Simulation summary

Compound; Symmetry; Case; Theory; Volume [Å³ per atom]; observed
rhombohedral MoTiC2; R-3m, No. 166; [0001] axis strained uniaxially by +1.2%; DFT-PBE; 10; -
Ge2SSe; P4/mmm; -; PET-OMAD-S (machine-learned potential); 20; -
InGaPSb; Pmm2; +1% biaxial strain in the (001) plane; PBE+D3(BJ); 27; -
SiO2; P6222; -; PET-MAD-S 1.6 (machine-learned potential); 14; volume = 13.23 Å³/atom (diffraction)
hexagonal ordered Sn1.5Si1.5P4; P-6, No. 174; -; PET-OMat-S (machine-learned potential); 26; -
trigonal Ga3Al3As5Bi; P3m1, No. 156; -; PET-OMat-S (machine-learned potential); 25; -
theta-Al2O3; C2/m; -; DFT-PBE; 10; volume = 9.37 Å³/atom (diffraction)
monoclinic In2AgNaS4; C2/m, No. 12; at 3 GPa; DFT-PBEsol; 19; -
orthorhombic Al2Ni; Immm, No. 71; under biaxial strain of -0.8% in the (001) plane; DFT-PBEsol; 13; -
trigonal MoW4CAs4; P3m1, No. 156; under biaxial strain of -1.5% in the (11-20) plane; DFT (r2SCAN); 15; -
tetragonal Al8Te3Se2S3; P4mm, No. 99; -; DFT-PBE; 26; -
rhombohedral Pb2CGe; R3m, No. 160; -; PET-OMAD-S (machine-learned potential); 25; -